## AlF3 (aluminum fluoride) in Pm-3m, No. 221
DFT (r2SCAN) results
lattice constant a: 3.592 Å
ρ_calc: 3.008 g/cc
avg. NN distance r_NN: 1.796 Å
average distance from F to its 2 nearest neighbors: 1.796 Å
experimental value: AlF3 (trigonal, R-3c): density = 3.1 g/cm³

## Si(001) in C2/m, No. 12, H-terminated 11.0 Å slab
DFT (LDA) results
conduction band minimum below the vacuum level: 4.13 eV

## InGa5P3As3 in Pm, No. 6, substitutional Ge impurity at the P site (next to 3 Ga and 1 In), sublattice concentration 1/6
PET-OMat-S (machine-learned potential) results
substitution energy: 1.18 eV

## HfZn2Ge in P4/mmm
DFT (r2SCAN) results
N(E) within ~0.4 eV of E_F: 0.330 states/eV per atom

## NbWSe4 (niobium tungsten selenide) in P-6m2, No. 187
r2SCAN+D3(BJ) results
lattice constant a: 3.376 Å
c: 12.93 Å

## HfZrNb3CN4 in Imm2, No. 44
DFT-PBE results
remark: doubtful: the cell and its end members may not have kept one structure
alloy formation enthalpy from the Immm parent compounds Zr2Nb3CN4 and Hf2Nb3CN4: 0.382 meV per atom

## In2AlGaP2As2 in Fmm2, Sn substituting for Al, 1 in 4
DFT-PBEsol results
theoretical maximum gap around the Fermi energy: 0.365 eV
theoretical energy of the lowest unoccupied state relative to the highest occupied state: 0.000 eV

## intermetallic Au3Mg2 in P-3m1, No. 164
LDA (VWN) results
N(E) within ~0.2 eV of E_F: 0.342 states/eV per atom

## Ge2NI in Pmn2_1, No. 31
DFT-PBE results
hole eff. mass (directional harmonic avg.): 0.421 m₀

## defect chalcopyrite ZnGa2S4, substitutional Pb impurity at the Ga site (site 1 of 2), sublattice concentration 1/10
HSE06@PBE results
theoretical maximum gap around the Fermi energy: 1.317 eV
theoretical energy of the lowest unoccupied state relative to the highest occupied state: 0.758 eV
net spin magnetic moment per cell: 1 μB
largest on-site spin moment: 0.114 μB

## HgZnSeTe(11-20) in P3m1, No. 156, 8.6 Å slab
DFT-PBEsol results
conduction band minimum below the vacuum level: 4.33 eV

## Cr3Si-type Nb3Al
MACE-MPA-0 (machine-learned potential) results
E_form: -0.21 eV atom⁻¹
experimental value: formation enthalpy = -77 kJ/mol (powder, 298 K, Knudsen effusion vapour pressure)